Formula & Symmetry & Functional & Result & experiment \\
\hline
Fe2MnSb & Cmcm & r²SCAN & net magnetic moment μ 0.00 μ_B/atom & - \\
Co2(AsO4)Cl & I4_1/amd, No. 141 & r2SCAN+U & volume 13.9 Å³ per atom & Co2(AsO4)Cl (P21/m): volume 13.98 Å³/atom (diffraction) \\
MgMnO2(OH)2 & Fdd2, No. 43 & r²SCAN & volume 7.7 Å³ per atom & - \\
NaSnF3 & R-3 & HSE06 & calculated minimum vertical gap between the valence and conduction bands 5.01 eV & - \\